| formula | symmetry | system | theory | average volume per atom [A^3/atom] | lab value |
|---|---|---|---|---|---|
| CaAg₄SnTe₄ (calcium silver tin telluride) | P2/m, monoclinic | - | HSEsol | 26.6 | - |
| NaLaBe₄N₄ (sodium lanthanum beryllium nitride) | I422, tetragonal | - | r²SCAN | 11.1 | - |
| BaNb₂O₆ (barium niobium oxide) | P6₃/m, hexagonal | - | r²SCAN | 15.7 | BaNb2O6 (P21/c): volume 13.86 Å³/atom (diffraction) |
| PdTl₂Br₅Cl | I4mm, tetragonal | - | r2SCAN+rVV10 | 28.5 | - |
| ZrSr₂GeO₆ | P6₃/mmc, hexagonal | - | r²SCAN | 13.0 | - |
| Rb₂Ti₄O₉ (rubidium titanium oxide) | P1̄, triclinic | no spin | r²SCAN | 17.1 | - |
| rhombohedral GeSe | - | - | r2SCAN+rVV10 | 22.9 | GeSe (Pnma): volume 22.57 Å³/atom (diffraction) |
| Th-Pt-Bi compound Th₃Pt₃Bi₄ | I4̄3d, cubic | - | PBE | 26.0 | - |
| Gd₂Ta₃N₅ (gadolinium tantalum nitride) | P6₃/mmc, hexagonal | - | r²SCAN | 11.9 | - |
| PH₃F₂ | P6₃/mmc, hexagonal | - | r2SCAN+D4 | 10.8 | - |
| EuFe2Os2B4 | P-4 | - | PBE | 11.8 | - |
| Ba₃Ir₄Ge₄ (barium iridium germanide) | I4̄3m, cubic | - | r²SCAN | 22.1 | - |
| Ag₂Cr₃P₂S₁₀ | C2, monoclinic | - | r2SCAN+rVV10 | 20.6 | - |
| YB₂C | Pbam, orthorhombic | - | r2SCAN+rVV10 | 10.7 | - |
| ordered Mg₀.₅Cd₀.₅S | F4̄3m, cubic | - | r2SCAN+rVV10 | 23.8 | - |
| CsPb | C2/c | - | PBE | 53.5 | - |
| AgNbSe₂ (silver niobium selenide) | P6₃mc, hexagonal | - | r²SCAN | 20.8 | - |
| MnCO3·2H2O | C2/c | - | r2SCAN+U+rVV10 | 8.4 | - |
| CsTlSe (cesium thallium selenide) | C2/m, monoclinic | - | PBE | 43.7 | - |
| Cs₂MnFe₂Se₄ (cesium manganese iron selenide) | Ibam, orthorhombic | - | r²SCAN | 28.2 | - |
| β-K₂SO₄ | - | - | r²SCAN | 15.3 | volume 15.50 Å³/atom (diffraction) |
| MgMnAlH₆ (magnesium manganese aluminum hydride) | P4/nmm, tetragonal | - | r²SCAN | 6.7 | - |
| KAuMoS₄ (potassium gold molybdenum sulfide) | I4̄, tetragonal | - | r²SCAN | 26.1 | - |
| Rh-Tl compound Rh₂Tl₃ | I4/mcm, tetragonal | - | r²SCAN | 20.4 | - |
| Cs₄Fe₅O₁₀ (cesium iron oxide) | C2, monoclinic | - | r2SCAN+U | 18.7 | - |
| SiHF₃ | P2₁/c, monoclinic | - | r2SCAN+D4 | 14.2 | - |
| Fe5O4F4 | R3m | - | r2SCAN+U | 12.1 | - |
| gamma-LiFeO2 | I41/amd | - | PBE+U | 9.3 | - |
| Ta-V-Os compound TaVOs | I4mm, tetragonal | - | r²SCAN | 15.0 | - |
| Tl3GaTe4 | I-42m | - | r2SCAN+rVV10 | 31.9 | - |
| MgCdC (magnesium cadmium carbide) | F4̄3m, cubic | - | r²SCAN | 14.7 | - |
| SrGe₂O₅ | C2/c, monoclinic | - | HSE06 | 12.0 | - |